Simulation summary

- trigonal PbZrNBi (P3m1): DFT (PBE) volume 25.2 Å³ per atom
- B2 CoAl (Pm-3m): CHGNet 0.3.0 (machine-learned potential) longitudinal speed of sound in a polycrystal 6.312 km/s, transverse speed of sound in a polycrystal 3.013 km/s, elastic Debye temperature 445.3 K [measured: Debye temperature 630 K (calorimetric, adiabatic low-temperature calorimetry)]
- zinc-blende ZnTe: bond-order (force field) energy relative to the wurtzite structure -0.27 meV/atom
- tetragonal Y2MnNiPb2 (P-4m2): r2SCAN meta-GGA net magnetic moment 0.80 μB per atom
- rhombohedral Ge5Si3C2 (R3m), +1.5% (0001) biaxial strain: MACE-MPA-0 (machine-learned potential) energy relative to the unstrained cell 3.855 meV/atom, mean in-plane stress, positive in tension 2.324 GPa
- monoclinic Ti2V2CN (C2/m), +1% (001) biaxial strain: r2SCAN meta-GGA density of states within about 0.4 eV of the Fermi level 0.615 states/eV per atom, energy relative to the unstrained cell 3.318 meV/atom, mean in-plane stress, positive in tension 4.592 GPa
- anti-Ruddlesden–Popper Ca4Bi2O, uniaxially strained by +3% along [001]: MACE-MPA-0+D3(BJ) (machine-learned potential) volume 26.6 Å³ per atom
- monoclinic CuCo2AlO4 (C2/m), at p = 6 GPa: DFT (PBE) volume 10.0 Å³ per atom
- cubic Pb2AsTaO6 (Fm-3m), with the lattice vectors of Pb2ScTaO6: DFT (PBE) hole mass (harmonic mean over directions) 0.311 m_e
- rhombohedral Hf5CN4 (R-3m): DFT (PBEsol) formation energy -1.79 eV per atom
- orthorhombic In2AlAs2Sb (Imm2): PET-OMat-S (machine-learned potential) elastic Debye temperature 245.5 K
- monoclinic TiW7 (P2/m): DFT (PBE) density of states within about 0.2 eV of the Fermi level 0.462 states/eV per atom
- monoclinic Sb7GaAs8 (Pm), with the lattice vectors of In7GaAs8: DFT-LDA mean distance to the nearest neighbour 2.652 Å, mean distance from the Sb site to its 4 nearest neighbours 2.842 Å
- trigonal MgCdHgSe3 (P3m1): DFT-LDA formation energy -0.63 eV per atom
- tetragonal SmPtSi3 (I4mm), -1% (001) biaxial strain: SevenNet-l3i5 (machine-learned potential) energy relative to the unstrained cell 1.334 meV/atom, mean in-plane stress, positive in tension -1.203 GPa
- orthorhombic SnGeO4 (Cmmm), +1.5% biaxial strain in (001), no Poisson relaxation: MACE-MPA-0 (machine-learned potential) energy relative to the unstrained cell 5.904 meV/atom, mean in-plane stress, positive in tension 5.411 GPa
- hcp K: PET-OMat-S (machine-learned potential) energy relative to the bcc structure -0.36 meV/atom
- Ga3N2As (P3m1), +0.5% biaxial strain in the (0001) plane: WC density of states within about 0.2 eV of the Fermi level 0.112 states/eV per atom
- hexagonal TaMoN2Cl2 (P-6m2): PBE+D3(BJ) density 7.397 g/cm³, mean distance to the nearest neighbour 2.289 Å, lattice constant a 3.019 Å, lattice constant c 10.69 Å, mean distance from the N site to its 3 nearest neighbours 2.076 Å
- trigonal GeSi2 (P3m1), under uniaxial strain of +2% in the [0001] direction, other dimensions fixed: HSE06@PBE calculated band gap 1.06 eV
- trigonal Sn3C2Ge (P3m1): WC density of states within about 0.2 eV of the Fermi level 0.230 states/eV per atom
- Na2Ca2AsSb (P4mm): PET-OMat-S (machine-learned potential) volume 32.9 Å³ per atom
- orthorhombic Sn5Ge11 (Pmm2), -0.75% (010) biaxial strain: GFN1-xTB (tight binding) volume 26.4 Å³ per atom
- half-Heusler ScNiSb: DFT (PBEsol) (remark: without LO-TO splitting) highest zone-center phonon frequency 247 cm⁻¹
- cubic CdTe: DFT (PBEsol) Poisson's ratio (Hill average) 0.344, longitudinal speed of sound in a polycrystal 3.233 km/s, transverse speed of sound in a polycrystal 1.575 km/s, elastic Debye temperature 162.8 K [measured: Poisson's ratio 0.41 (zincblende), longitudinal speed of sound 3.4 km/s (zincblende, 300 K), transverse speed of sound 1.7 km/s (zincblende, 300 K), Debye temperature 162.7 K (single crystal, from elastic constants)]
- ZrSi4C5 (P3m1): GFN1-xTB (tight binding) lowest optical phonon at the zone centre (negative if imaginary) 50.01 cm⁻¹
- orthorhombic GeSiBi2Cl2 (Pmm2): r2SCAN+rVV10 (remark: doubtful) density of states within about 0.2 eV of the Fermi level 0.298 states/eV per atom
- cubic NiCoAl (F-43m): vdW-DF-C09 density of states within about 0.2 eV of the Fermi level 1.568 states/eV per atom, mean Fermi velocity 1.624 10⁵ m/s, spin polarisation near the Fermi level -65.77 %, largest spin moment on one atom 0.664 μB
- trigonal GaBPSb (P3m1): DFT (PBEsol) (remark: doubtful) mean electron effective mass 0.33 electron masses
- rhombohedral MgCoO2 (R-3m), at p = 8 GPa: vdW-DF2 net magnetic moment 0.75 μB per atom
- anti-K2NiF4-type Ca4As2O: MACE-MPA-0 (machine-learned potential) formation energy -1.76 eV per atom
- rhombohedral MgAl2O4 (R3m): SevenNet-0 (machine-learned potential) bulk modulus 177 GPa [measured: MgAl2O4 (spinel, Fd-3m): bulk modulus 203.1 GPa (adiabatic)]